First-principles data

| Crystal | Symmetry | Case | Functional | Calculated bandgap [eV] | measured |
|---|---|---|---|---|---|
| BaPd2Sn2 | P-1 | - | PBEsol | 0.00 | - |
| InGa4As4Sb | R3m | - | vdW-DF3-opt2 | 0.00 | - |
| BaSr2Ca3Mg6 | C2/m | - | HSE06 | 0.00 | - |
| CrCu3Te2Se2 | Cmm2 | - | optB86b-vdW+SOC | 0.00 | - |
| AlGa5Te6 | Cm | - | HSE06+D3(BJ) | 1.64 | - |
| VPt5 | Cmmm | - | r²SCAN | 0.00 | - |
| D022 NbAl3 | - | - | r²SCAN-L | 0.00 | NbAl3 (tI8 (Al3Ti type), I4/mmm): band gap = 0 eV (a metal, no gap) |
| W4Ru | I4/m | - | LDA | 0.00 | - |
| CsAlS2 | C2/c | uniaxial [010] strain of +1.6% | rev-vdW-DF2 | 3.29 | - |
| BeZn3Se2Te2 | Pmm2 | - | r²SCAN | 1.89 | - |
| CaPtFeSi2 | I-4m2 | - | PBEsol | 0.00 | - |
| KH2I | Pmmn | - | LDA | 3.87 | - |
| AuInTe2 | P1 | - | HSE06 | 1.60 | - |
| MgSnO3 | P21/m | uniaxial [010] strain of -2.4% | LDA | 2.49 | MgSnO3 (phase not stated): optical gap = 3.38 eV (film, direct allowed, spray-deposited from 1:1 Mg:Sn solution, annealed at 500 C, Tauc plot) |
| K2ZnSe2 | Ibam | - | DD-RSH-CAM | 4.10 | band gap = 3.4 eV (powder, diffuse reflectance) |
| WPtRu | P4/nmm | - | HSE06 | 0.00 | - |